Calculated properties

Within DFT-r2SCAN, AgGa5Sn (P4/mmm) is found to have a hyperbolic bandwidth of 0.00 eV and an average interband ε₂ between 800 and 2500 nm of 72.

Within DFT-r2SCAN, MnPdAuIn (F-43m) is found to have a m(Mn) of 4.26 μB, a m(Pd) of 0.08 μB and a m(Au) of 0.04 μB.

CaPt2Au3 (P6/mmm) was studied in DFT-r2SCAN, where its electronic density of states N(E_F) with SO coupling equals 0.36 per eV per atom.

Within DFT-r2SCAN, La4Pt2Cu5 (P2/m) is found to have a reflectance at 450 nm of 46 %, a reflectance at 550 nm of 48 %, a reflectance at 633 nm of 53 % and a reflectance at 650 nm of 54 %.

Within DFT-r2SCAN, Mo2SeS3 (P3m1) is found to have a non-SOC r2SCAN band gap of 0.81 eV. Measurements on Mo2SeS3 (alloy, P63/mmc) find an optical gap of 1.79 eV (1 layer, photoluminescence).

Within r²SCAN+rVV10, La3Pd3Bi4 (I-43d) is found to have an abs(C_Q) for Pd of 51.7 MHz, a max. NQR freq. (Pd) of 15.5 MHz, an electric field gradient V_zz at Bi of -36.1 ×10²¹ V/m², a quadrupole asymmetry parameter for bismuth of 0.00, an abs(C_Q) for Bi of 369 MHz and a max. NQR freq. (Bi) of 61.5 MHz.

The 119Sn Mössbauer spectrum of Au4In3Sn (I4/mmm) was studied in DFT-r2SCAN, where its isomer shift (IS) at the Sn site relative to CaSnO3 or SnO2 equals 2.36 mm/s.

Within DFT-HSE06, Fr2NaLaCl6 (Fm-3m) is found to have a theoretical direct band gap of 6.49 eV, a theoretical electronic band gap E_g with SOC included of 6.46 eV and a theoretical SOC-corrected minimum direct gap of 6.46 eV.

A15 Mo3Al (Pm-3n) was studied in DFT-r2SCAN, where its average partial charge on molybdenum by Bader partitioning equals -0.36 e and its average partial charge on aluminum by Bader partitioning equals 1.09 e.

Within DFT-r2SCAN, Ag2TiV2S6 (C2/m) is found to have a Néel temperature of 161 K, a magnetic ordering temperature in the mean-field approximation of 730 K, a T_CW of 730 K and a magnon band width of 329 meV.

Zr2Pd4Pt (C2/m) was studied in DFT-r2SCAN, where its average atomic basin volume of zirconium from Bader analysis equals 12.8 Å^3, its average atomic basin volume of palladium from Bader analysis equals 17.7 Å^3 and its average atomic basin volume of platinum from Bader analysis equals 19.3 Å^3.

Ba6PtIn2O (Fm-3m) was studied in DFT-r2SCAN, where its interband ε_2 at 3 eV equals 5.6 and its interband ε_2 at 5 eV equals 3.0.

Within DFT-r2SCAN, IrSn4 (I4_1/acd) is found to have a volume-normalised absorption cross-section of a small spherical particle in water over 400–700 nm of 10 μm²/μm³ and a volume-normalised absorption cross-section of a small spherical particle in water over 700–1350 nm of 4.1 μm²/μm³.

C12H8N2O4S2 (C2/c) was studied in r²SCAN+rVV10, where its ΔH_f equals -0.04 eV per atom.

Pt4Ag (R-3m) was studied in DFT-r2SCAN, where its shear modulus G equals 54.6 GPa, its E equals 152 GPa, its Poisson ratio (ν) equals 0.39, its density ρ equals 18.9 g/cm3, its bulk modulus B equals 228 GPa and its universal anisotropy index A^U equals 1.7.

Ca3Pd2Ge4 (C2/m) was studied in DFT-r2SCAN, where its average interband ε₂ between 800 and 2500 nm equals 30.